Computed values

Ba$_2$Sc$_2$O$_5$ (space group P4/mmm), under an applied pressure of 9 GPa / DFT-r2SCAN / V/N: 15 Å³ per atom
BaP (space group P-6m2) / DFT (LDA) / V/N: 32 Å³ per atom
FeAlGe (space group P4$_2$/mmc) / DFT-r2SCAN / V/N: 14 Å³ per atom
Zr$_2$MoGe$_2$Si$_4$ (space group C222) / DFT-r2SCAN / V/N: 16 Å³ per atom
HgSb2SeSCl2 (space group Cm) / DFT-r2SCAN / V/N: 29 Å³ per atom
LaTlSe2 (space group R-3m) / MACE-MPA-0 (machine-learned potential) / V/N: 33 Å³ per atom
TaCr2C2 (space group R-3m) / optPBE-vdW / V/N: 11 Å³ per atom
SnI$_3$ (space group R-3) / PET-OMat-S+D3(BJ) (machine-learned potential) / V/N: 47 Å³ per atom
ScZr$_5$ (space group Cm), under an applied pressure of 1 GPa / DFT-PBEsol / V/N: 22 Å³ per atom
Pb$_2$CoPO$_6$ (space group Fm-3m) / DFT (LDA) / V/N: 10 Å³ per atom
Pd$_8$CoCuIn$_6$ (space group I4/mmm) / DFT-r2SCAN / V/N: 16 Å³ per atom
PbCdSn2Se4 (space group Fmmm) / PET-MAD-S 1.6 (machine-learned potential) / V/N: 27 Å³ per atom
Pd$_8$CuAuIn$_6$ (space group I4/mmm), under uniaxial strain of -0.5% in the [100] direction / DFT-PBEsol / V/N: 16 Å³ per atom
BaPbAl$_4$O$_8$ (space group Pm) / SevenNet-l3i5 (machine-learned potential) / V/N: 15 Å³ per atom
Ca$_2$Ta$_2$O$_7$ (space group Fd-3m), under uniaxial strain of +1.6% in the [111] direction / DFT-PBEsol / V/N: 13 Å³ per atom; vs expt.: unstrained Ca2Ta2O7 (Fd-3m): volume = 12.67 Å³/atom (diffraction)
Ni$_2$AuAgPb$_4$ (space group P2/m) / r2SCAN+rVV10 / V/N: 21 Å³ per atom
Ni$_2$Ru$_3$ (space group Immm) / DFT-r2SCAN / V/N: 12 Å³ per atom
CO$_2$ (space group P4$_2$/mnm), under an applied pressure of 0.5 GPa / DFT (LDA) / V/N: 11 Å³ per atom; vs expt.: CO2 (Pa-3) at ambient pressure: volume = 14.82 Å³/atom (150 K, diffraction)
chalcopyrite CuGaS$_2$ / DFT-HSE06 / V/N: 19 Å³ per atom; vs expt.: volume = 18.75 Å³/atom (diffraction)
ordered Ba$_{0.5}$Sr$_{0.5}$O (space group P-6m2), under uniaxial strain of +1% in the [11-20] direction / DFT-PBEsol / V/N: 18 Å³ per atom
Sc2Ti3N4 (space group P-3m1) / vdW-DF3-opt1 / V/N: 11 Å³ per atom
CaAg$_2$ (space group Imma), under biaxial strain of -1% in the (001) plane / DFT-PBEsol / V/N: 22 Å³ per atom; vs expt.: unstrained CaAg2 (Imma): volume = 23.05 Å³/atom (diffraction)
ordered Hg$_{0.75}$Zn$_{0.25}$S (space group Amm2), Ima2 site ordering / Stillinger-Weber (force field) / V/N: 24 Å³ per atom
C$_{11}$H$_{12}$FAtN$_4$O$_3$ (space group P1) / HSE06+D3 / V/N: 10 Å³ per atom